Computed values

formula & space group & system & theory & result & lab value \\
\hline
Ca₅PdAg₄ & P4/mmm, no. 123 & -0.5% uniaxial strain along [100] & rev-vdW-DF2 & theoretical energy band gap 0.00 eV & - \\
ordered Mo₀.₅W₀.₅Si₂ & P4/nmm, no. 129 & +2% biaxial strain in the (001) plane & r2SCAN & mean atomic volume 13.9 Å^3/atom & - \\
Cu₂Co₇Ni & P3m1, no. 156 & at 20 GPa & EV93 & average DOS within approximately ±0.2 eV of the Fermi level 0.717 states/eV per atom; spin polarisation near the Fermi level -59.87 %; maximum local spin moment 1.619 μB & - \\
Li6PO5Br & F-43m & - & HSE06 & theoretical energy band gap 7.10 eV & - \\
CaPb₂S₃ & P3̄m1, no. 164 & - & WC & lowest ω_opt(Γ) (< 0 if imaginary) 52.90 cm-1 & - \\
Rb₂LaYTe₄ & P2/m, no. 10 & - & SevenNet-0 (machine-learned potential) & incompressibility 21 GPa & - \\
Fe2Pd5 & C2/c & - & MACE-MPA-0 (machine-learned potential) & formation energy from the elements -0.08 eV per atom & - \\
alpha-cristobalite germania & - & - & optB86b-vdW & mean atomic volume 14.2 Å^3/atom & GeO2 (P42/mnm): volume = 9.26 Å³/atom (diffraction) \\